Calculated properties

| Compound | Symmetry | Functional | Volume [Å³/atom] | experimental value |
|---|---|---|---|---|
| rhombohedral CO2 | #166 | r2SCAN+rVV10 | 13.2 | CO2 (Pa-3): volume = 14.82 Å³/atom (150 K, diffraction) |
| B4 MgS | - | HSE06 hybrid DFT | 22.7 | MgS (Fm-3m): volume = 17.61 Å³/atom (diffraction) |
| hexagonal ZnSe | #194 | r2SCAN-L | 19.2 | ZnSe (F-43m): volume = 22.55 Å³/atom (diffraction) |
| rhombohedral RuPt2AgRh4 | #166 | r2SCAN meta-GGA | 15.0 | - |